DFT results

| Crystal | Space group | Case | Functional | Remark | Result | measured |
|---|---|---|---|---|---|---|
| WMoReS6 | - | sheet, -2.4% uniaxial strain in its plane, at right angles to a shortest lattice vector | DFT (r2SCAN) | - | electronic density of states near the Fermi level (within about 0.2 eV) 0.552 states/eV per atom; E(ε) − E(0) 3.755 meV/atom; uniaxial membrane stress (negative in compression) -1.265 N/m | - |
| beta′-AgZn | - | - | DFT-PBEsol | without LO-TO splitting | maximum zone-center phonon frequency (no LO-TO splitting) 164 cm^-1 | - |
| Zn2AsBr | R3m | - | DFT (LDA) | - | cell volume per atom 23.6 Å³/atom | - |
| SrAg2Si2 | I4/mmm | (001) biaxial strain, ε = -2% | DFT-PBEsol | - | frequency of the lowest Γ-point optical mode (negative values denote imaginary frequencies) 98.91 cm^-1 | - |
| GaB7N8 | Imm2 | - | r2SCAN+D3(BJ) | - | cell volume per atom 9.7 Å³/atom | - |
| GeI2 | - | ultrathin sheet | MS2 | - | conduction band minimum below the vacuum level 3.65 eV | - |
| ordered Ge0.9Si0.1 | I-4m2 | - | DFT (LDA) | - | shear modulus (VRH average) 53.19 GPa; VRH Young's modulus 129.1 GPa; elastic constant C11 154.0 GPa; elastic constant C12 21.57 GPa; elastic constant C13 49.64 GPa | - |
| TaVMoC3 | P3m1 | - | MACE-MPA-0 (machine-learned potential) | - | compression modulus 337 GPa | - |
| CuCo2O4 spinel | - | - | DFT-PBE | - | calculated band gap 0.00 eV | optical gap 1.38 eV (spinel, powder, direct transition, 32 nm crystallites, diffuse reflectance) |
| Ti3GeO8 | P3m1 | - | DFT-PBEsol | - | a 5.847 Å; length of lattice vector c 9.562 Å; density 2.019 g cm⁻³; average nearest-neighbor distance 1.783 Å; shortest bond length from O to its first coordination sphere 1.755 Å; distance from oxygen to the furthest atom in its first coordination sphere 1.811 Å | - |
| Eu2OsGa6Al2 | P4/mmm | - | PBE+U | - | calculated E_CBM − E_VBM over the mesh k-points only (may exceed the true E_g, taken as 0 if below 0.1 eV) 0.00 eV | - |
| RuNi2Cu2 | C2/m | (100) biaxial strain, ε = -3% | DFT-PBEsol | - | cell volume per atom 11.2 Å³/atom | - |
| ordered AlTe0.25Se0.25S0.5 | P3m1 | - | DFT (LDA) | without LO-TO splitting | maximum zone-center phonon frequency (no LO-TO splitting) 466 cm^-1 | - |
| Y2C2N4O | C2/c | (001) biaxial strain, ε = +0.5% | DFT-PBE | - | calculated band gap 3.47 eV | - |
| Sc2Ge2Te5 | P-3m1 | - | PBEsol0 | - | calculated band gap 1.66 eV | - |
| Cs3BrI2 | C2/m | at 3 GPa | PBE0@PBE | - | calculated E_g (direct) 5.612 eV | - |
| Sr2ZnN2 | I4/mmm | (001) biaxial strain, ε = -1% | DFT-PBEsol | - | E(ε) − E(0) 2.032 meV/atom; mean in-plane normal stress in the tension-positive convention -1.551 GPa | - |
| ordered In0.5Ga0.5As0.5P0.5 | Cm | - | WC | doubtful: the gap is so narrow that the bands may be crossed or inverted | calculated band gap 0.08 eV | - |
| Ag3CuNi2Sn2 | Pm | sheared by +2.25% between the [100] and [010] axes | DFT-PBEsol | - | electronic density of states near the Fermi level (within about 0.2 eV) 0.445 states/eV per atom; E(ε) − E(0) 0.414 meV/atom; shearing stress 0.377 GPa | - |
| LaYAl2O6 | P4/mmm | +1.5% shear strain between [110] and [001] | DFT-PBE | doubtful | harmonic mean of the directional hole effective masses 0.859 mₑ | - |
| Al13Os4 | C2/m | uniaxial [100] strain of -1.5% | DFT-PBE | - | cell volume per atom 15.4 Å³/atom | - |
| zincblende CoN | - | under uniaxial strain of -3.6% in the [111] direction, other dimensions fixed | DFT (r2SCAN) | - | electronic density of states near the Fermi level (within about 0.2 eV) 0.685 states/eV per atom; average electron speed at the Fermi level 5.115 10⁵ m/s; E(ε) − E(0) 14.55 meV/atom; uniaxial stress σ (positive in tension) -13.99 GPa | - |
| brownmillerite Sr2In2O5 | - | - | PBE+D3 | - | E_f -2.15 eV/atom | - |
| ordered W0.5Mo0.5S1.5Se0.5 | - | ultrathin sheet, +0.8% in-plane uniaxial strain perpendicular to the shortest lattice vector | DFT (LDA) | doubtful | conduction band minimum below the vacuum level 4.54 eV | - |
| WSSe | P-6m2 | (0001) biaxial strain, ε = -1% | DFT (r2SCAN) | - | conduction-band effective mass 0.44 mₑ | - |
| NbMo | Cmmm | - | DFT (LDA) | - | electronic density of states near the Fermi level (within about 0.2 eV) 0.597 states/eV per atom; average electron speed at the Fermi level 8.088 10⁵ m/s; E − E(Cmm2) -14.57 meV/atom | - |
| Li4GeCO6 | C2 | - | r2SCAN+rVV10 | - | harmonic mean of the directional hole effective masses 2.151 mₑ | - |
| rutile (TiO2) | - | - | DFT-PBEsol | doubtful | static dielectric constant κ 442.2 | static permittivity 114 (rutile) |
| W | Im-3m | (110) plane strained biaxially by +1.5%, remaining dimensions unchanged | DFT-PBE | - | average nearest-neighbor distance 2.770 Å; shortest bond length from W to its first coordination sphere 2.770 Å; distance from tungsten to the furthest atom in its first coordination sphere 2.798 Å | - |
| InBNP | P-6m2 | - | HSE06@PBE | - | calculated E_g (direct) 1.538 eV | - |
| ordered ZnS0.5Se0.5 | P3m1 | - | GW (G0W0@PBEsol) | - | calculated band gap 2.61 eV | - |
| HgTe | P3221 | -1.5% uniaxial strain along [1-100] | DFT-PBEsol | - | cell volume per atom 29.7 Å³/atom | unstrained HgTe (F-43m): volume 33.50 Å³/atom (diffraction) |